| Formula | Symmetry | System | Functional | Remark | Result | measured |
|---|---|---|---|---|---|---|
| MoIr2Al | P4/mmm | - | r2SCAN | - | electronic DOS in a window of about ±0.2 eV centered on the Fermi energy 0.271 states/eV per atom; average electron speed at the Fermi level 7.562 10⁵ m/s; G<sub>Hill</sub> 172.8 GPa; E<sub>VRH</sub> 432.7 GPa; C<sub>11</sub> 563.6 GPa; C<sub>12</sub> 119.8 GPa | - |
| Cd2Mn2SeTe3 | P3m1 | - | PBEsol | not the ground state; without LO-TO splitting | ω<sub>max</sub>(Γ) 200 cm^-1 | - |
| cubic Ba<sub>3</sub>MgN | Pm-3m, No. 221 | - | PET-MAD-S 1.6 (machine-learned potential) | without LO-TO splitting | ω<sub>max</sub>(Γ) 147 cm^-1 | - |
| trigonal AuGeP | P3m1, No. 156 | - | optB86b-vdW | - | volume 17.9 A^3/atom | - |
| MoO3 | P63 | +1.2% biaxial strain in the (10-10) plane | B1WC | - | calculated smallest valence-to-conduction band gap at the same k-point 3.893 eV | MoO3 (orthorhombic alpha-MoO3, Pnma): smallest direct gap = 3.2 eV (nanostructure, diffuse reflectance spectroscopy) |
| rhombohedral Pb<sub>7</sub>S<sub>5</sub>Se<sub>2</sub> | R3m, No. 160 | - | PBEsol | - | calculated E<sub>g</sub> 1.00 eV | - |
| orthorhombic Rb<sub>2</sub>MgI<sub>3</sub>Cl | Immm, No. 71 | - | HSE06 | - | calculated E<sub>g</sub> 4.19 eV | - |
| trigonal HfTaNb<sub>2</sub>C<sub>2</sub> | P3m1, No. 156 | - | PET-OMAD-S (machine-learned potential) | - | volume 14.3 A^3/atom | - |
| tetragonal Ti<sub>6</sub>ReMoNi<sub>4</sub> | I4/mmm, No. 139 | - | LDA (VWN) | doubtful: it includes the strain energy of another functional's geometry | enthalpy of mixing ΔH<sub>mix</sub> from the P4/mmm end members Ti<sub>3</sub>MoNi<sub>2</sub> and Ti<sub>3</sub>ReNi<sub>2</sub> -3.873 meV atom⁻¹ | - |
| monoclinic Sr<sub>2</sub>CAs<sub>2</sub>BrI | Cm, No. 8 | - | r2SCAN | - | minimum optical phonon frequency ω<sub>min</sub> at the Γ point (imaginary modes negative) 36.43 cm^-1; ⟨ε<sub>∞</sub>⟩ 5.019; zero-frequency electronic refractive index (directional average) 2.240 | - |
| orthorhombic ZrSi<sub>2</sub>C<sub>3</sub> | Imm2, No. 44 | - | PBEsol | - | lattice parameter a 3.202 Å; unit-cell edge length b 9.935 Å; c 4.540 Å; D<sub>calc</sub> 4.219 g/cc; mean distance to the closest neighbouring atom 1.928 Å | - |
| YCuAl | P-62m | - | LAK | - | formation energy per atom -0.47 eV atom⁻¹ | - |
| Ta2AuMg | P4/mmm | - | WC | - | electronic DOS in a window of about ±0.2 eV centered on the Fermi energy 0.792 states/eV per atom; average electron speed at the Fermi level 4.296 10⁵ m/s | - |
| monoclinic HfPtS<sub>3</sub>Se | Cm, No. 8 | - | rev-vdW-DF2 | - | calculated E<sub>g</sub> 0.39 eV | - |
| tetragonal Mg<sub>3</sub>Sc<sub>4</sub>Ta | P4/mmm, No. 123 | - | r²SCAN+rVV10+SOC | - | volume 22.4 A^3/atom | - |
| monoclinic FeCo<sub>2</sub>Ni<sub>5</sub> | P2/m, No. 10 | - | PET-OMat-S (machine-learned potential) | - | volume 10.9 A^3/atom | - |